## In4Te2SeS (P3m1)
LDA results
remark: doubtful: the gap is so narrow that the bands may be crossed or inverted
calculated E_gap: 0.14 eV

## Cd3TeO6 (P21/c), +1% biaxial strain in the (001) plane
RPBE results
calculated E_gap: 0.60 eV

## SnSi7 (P3m1), +3.6% uniaxial strain along [0001], other dimensions held
r2SCAN results
calculated E_gap: 0.00 eV

## NaLaHf2O6 (Cmmm)
PBE results
calculated E_gap: 2.91 eV

## Cs2PtI6 (Fm-3m)
r2SCAN+rVV10 results
calculated E_gap: 0.56 eV
experimental value: optical gap = 1.3 eV (powder, UV-vis-NIR with integrating sphere)

## BiSbSeTe2 (R3m)
PBE+D3(BJ) results
remark: doubtful: the gap is so narrow that the bands may be crossed or inverted
calculated E_gap: 0.13 eV

## MoWZr2S8 (P3m1), -1.5% uniaxial strain along [1-100]
GFN1-xTB (tight binding) results
remark: doubtful: it relaxed to a cell whose proportions differ from the given one's by over 8%
calculated E_gap: 0.12 eV

## Rb2AgAsO4 (P21/m)
revTPSS results
calculated E_gap: 1.59 eV

## MgCaNCl (I-4m2)
PBE+rVV10L results
calculated E_gap: 1.34 eV

## MoKS2 (P-1), +2% uniaxial strain along [100], other dimensions held
HSE03 results
calculated E_gap: 1.22 eV

## elpasolite LaNaCs2Cl6 (Fm-3m)
PBE0@PBE results
remark: doubtful: the result may have an error that comes from the set-up or the analysis
calculated E_gap: 9.14 eV

## Ga6BAs3Sb4 (R3m)
PBE results
calculated E_gap: 0.00 eV

## ZrPtSSe3, sheet, +0.75% biaxial strain in its plane
GLLB-SC results
calculated E_gap: 1.20 eV

## NbBiLi2O6 (R3), +2% biaxial strain in the (10-10) plane
HSE06@PBE results
calculated E_gap: 2.47 eV

## SiO2 (Ima2)
HSE06@PBE results
calculated E_gap: 7.44 eV
experimental value: SiO2 (amorphous, fused silica): band gap = 8.9 eV

## Nb2PbBaO6 (P4/mmm)
r2SCAN results
calculated E_gap: 0.00 eV

## Ti2SrBaO6 (P4/mmm)
r2SCAN results
calculated E_gap: 2.16 eV
experimental value: Ba0.5Sr0.5TiO3 (alloy, Pm-3m): optical gap = 3.05 eV (film, spin-coated at 5500 rpm on Si(100), annealed 850 C, reflectance Tauc plot)

## NbTaSb2 (Imm2), +0.8% biaxial strain in the (100) plane
r2SCAN results
calculated E_gap: 0.00 eV

## GaAl3As3Sb (Cm)
HSE06@PBE results
calculated E_gap: 1.52 eV

## As3Ga3N4Sb2 (P3m1), at 2 GPa
r2SCAN+rVV10 results
calculated E_gap: 0.00 eV

## TiSi2TaC4 (P3m1), +1.6% biaxial strain in the (11-20) plane
PBE results
calculated E_gap: 0.00 eV

## AlGaSc2O6 (P-6m2), -1.6% uniaxial strain along [0001]
PBEsol results
calculated E_gap: 3.27 eV

## rutile (TiO2)
r2SCANh results
calculated E_gap: 3.03 eV
experimental value: band gap = 3.0 eV (rutile)

## ferberite (WFeO4) (P2/c), +0.75% shear strain between [100] and [010]
PBEsol results
calculated E_gap: 0.00 eV